DFT results

Within PBEsol, Ni$_3$SiGe$_3$ (#8) is found to have a calculated energy band gap of 0.00 eV.
Within HSE06, the (100) surface of W5Ag3 (Immm) (8.3 Å film) is found to have a calculated energy band gap of 0.00 eV.
Within BLYP, La$_3$NbO$_7$ (#63) is found to have a calculated energy band gap of 3.03 eV. As measured, La3NbO7 (phase not stated) has a band gap of 3.9 eV (powder).
LaTa$_2$SiGeC (#99) was studied in PBEsol, where its calculated energy band gap equals 0.00 eV.
Within HSEsol, the (10-10) surface of Sc3NiGa3Ge2 (P-62m) (11.4 Å film) is found to have a calculated energy band gap of 0.00 eV.
Within PBEsol, the (110) face of CaY$_3$Bi$_4$ (#13) (thickness t = 11.2 Å) is found to have a calculated energy band gap of 0.00 eV.
Within DSH, Cs$_3$K$_3$H$_4$F$_2$ (#5) is found to have a calculated energy band gap of 5.97 eV.
The (110) surface of Ti3Ru (P4/mmm) (6.4 Å film) was studied in HSE06, where its calculated energy band gap equals 0.00 eV.
Within HISS+SOC, the (11-20) face of Y$_3$Sb$_2$Se (#164) (thickness t = 4.2 Å) is found to have a calculated energy band gap of 0.00 eV.
Within HISS, the (11-20) face of CdGeTeO$_6$ (#149) (thickness t = 7.6 Å) is found to have a calculated energy band gap of 3.20 eV.
Within HSE06, the (10-10) surface of Y3NiGa3Sn2 (P-62m) (12.4 Å film) is found to have a calculated energy band gap of 0.00 eV.
MgZr$_3$Ir$_2$NiAlGa (#6) was studied in HSE06, where its calculated energy band gap equals 0.00 eV.
Y$_2$Nb$_2$C$_3$ (#12) was studied in WC, where its calculated energy band gap equals 0.00 eV.
The (11-20) face of Hf$_6$CN$_2$ (#162) (thickness t = 8.3 Å) was studied in HSE06, where its calculated energy band gap equals 0.00 eV.
Within HSE06, PdSeO$_3$ (palladium(II) selenite) (#11) is found to have a calculated energy band gap of 2.83 eV. Experimentally, PdSeO3 (P21/m) has an optical gap of 2.71 eV (nanostructure, 2 layers, UV-vis absorption).
Within LDA, Sn4Ge4SeSTe6 (Cm) is found to have a calculated energy band gap of 0.40 eV.
Within SG4, the (10-10) face of Ti$_6$GeSi$_2$ (#189) (thickness t = 11.9 Å) is found to have a calculated energy band gap of 0.00 eV.
MgCu$_2$Zn$_6$ (#12) was studied in PBEsol, where its calculated energy band gap equals 0.00 eV.
La4PSeS2 (I-4m2) was studied in HSE12s, where its calculated energy band gap equals 0.00 eV.
Within r²SCAN, a (001) film of Fe3Co4 (about 10 Å thick ({100} on the underlying cubic axes)) is found to have a calculated energy band gap of 0.00 eV.
Within HSE12, Ba$_6$NiCu (#163) is found to have a calculated energy band gap of 0.00 eV.
Within mBEEF, the (101) face of MoSi2-type Ti$_2$Pd (#139) (thickness t = 14.7 Å) is found to have a calculated energy band gap of 0.00 eV.
Within r²SCAN, the (001) surface of V4Al5 (I4/mmm) (3.5 Å film) is found to have a calculated energy band gap of 0.00 eV.
HfPtPd$_2$ (#139) was studied in LDA, where its calculated energy band gap equals 0.00 eV.
Within HSE03, the (101) face of TaAl (#141) (thickness t = 10.7 Å) is found to have a calculated energy band gap of 0.00 eV. As measured, bulk TaAl (phase not stated) has a band gap of 0 eV (metallic, no gap).
Fe4As4Sb3P (Cm) was studied in PBEsol, where its calculated energy band gap equals 0.00 eV.
The (110) surface of V5Mo3 (P4/mmm) (8.5 Å film) was studied in HSE06, where its calculated energy band gap equals 0.00 eV.
Within HSE06, the (100) surface of VCr7 (I4/mmm) (6.0 Å film) is found to have a calculated energy band gap of 0.00 eV.
Within HSE06, the (100) face of BaLaNO (#29) (thickness t = 11.1 Å) is found to have a calculated energy band gap of 1.36 eV.
The (110) face of Sc$_2$AgGa (#123) (thickness t = 4.7 Å) was studied in PBEsol, where its calculated energy band gap equals 0.00 eV.
The (110) surface of TiCo2Ge (Fm-3m) (8.2 Å film) was studied in PBEsol, where its calculated energy band gap equals 0.00 eV.
Within HSE12s, Ag$_2$GeS$_2$Se (#36) is found to have a calculated energy band gap of 1.65 eV.